First-principles data

crystal, space group, system, expt., theory, volume [Å³ per atom]
BiLa3Se2, #164, +0.5% isotropic strain within the (0001) plane, -, BEEF-vdW, 31.8
Ag5ZrSc4, #123, -, -, HSE06 hybrid DFT, 20.2
ordered Sn0.75Si0.25O2, #21, -, -, vdW-DF2, 13.8
VMo3S7Se, Cm, -2% uniaxial strain along [001], -, HSE06+D3(BJ), 16.4
Cd4SnO5, R3m, at 8 GPa, -, PET-OMat-S (machine-learned potential), 15.6
C3H12GaN, #160, -, "volume = 9.78 Å³/atom (150 K, diffraction)", DFT-LDA, 8.2
IrRh4La2As3, #115, -, -, DFT (PBEsol), 18.2
SiGe4C3, I-42m, +3% biaxial strain in the (100) plane, -, DFT (PBEsol), 14.5